Calculated properties

Sb2Se3, sheet, +4% uniaxial strain along a shortest lattice vector / DFT (PBEsol) / electron effective mass: 0.11 m_e
In4TeSe2S in P3m1 / PET-MAD-S 1.6+D3(BJ) (machine-learned potential) / C$_{44}$: 10.31 GPa
Sc$_{2}$O$_{3}$ in R-3, at a pressure of 4 GPa / AM05 / volume: 11.9 Å³ per atom [measured: Sc2O3 (Ia-3) at ambient pressure: volume 11.89 Å³/atom (296 K, diffraction)]
Sn$_{3}$SiO$_{8}$ in Immm, +1.5% (001) biaxial strain / rigid-ion Morse (force field) / volume: 11.3 Å³ per atom
ScBAlN$_{3}$ in P3m1 / DFT (LDA) / calculated min. direct gap: 1.238 eV
GeSi$_{7}$ in Pm, [001] axis strained by +2.4%, remaining dimensions unchanged / DFT (PBEsol) (remark: without LO-TO splitting) / maximum zone-center phonon frequency (no LO-TO splitting): 488 cm^-1
Mg$_{7}$SeTe$_{6}$ in R-3m / DFT (PBE) / reciprocal of the direction-averaged inverse hole effective mass: 0.356 m_e
Ti$_{8}$CN$_{3}$ in P2/m, at a pressure of 9 GPa / DFT (r2SCAN) / lattice parameter a: 4.900 Å / length of lattice vector b: 3.018 Å / lattice parameter c: 9.771 Å / density: 5.022 g/cm³ / mean nearest-neighbour (NN) spacing: 2.048 Å / min. Ti–1NN distance: 2.043 Å
B1 LaAs / DFT (PBE) / volume: 29.7 Å³ per atom [measured: volume 28.72 Å³/atom (diffraction)]
cubic SrHfO3 in Pm-3m / DFT (PBE) / calculated min. direct gap: 4.043 eV [measured: SrHfO3 (Pnma): band gap 6.1 eV (film, spectroscopic ellipsometry)]
bcc K / DFT (PBE) / density of states within about 0.2 eV of the Fermi energy: 0.761 states/eV per atom / average band velocity magnitude at E$_{F}$: 8.107 10⁵ m/s / G$_{Hill}$: 1.16 GPa / Hill-averaged Young's modulus: 3.16 GPa / C$_{11}$: 4.09 GPa / C$_{12}$: 3.47 GPa [measured: shear modulus 1.3 GPa (bcc), Young's modulus 3.4 GPa, C11 3.7 GPa (cubic, single crystal, 295 K), C12 3.14 GPa (A2, single crystal, 298 K, adiabatic)]
WMo in Ama2, +2.4% (010) biaxial strain / DFT (PBE) / calculated VBM–CBM gap: 0.00 eV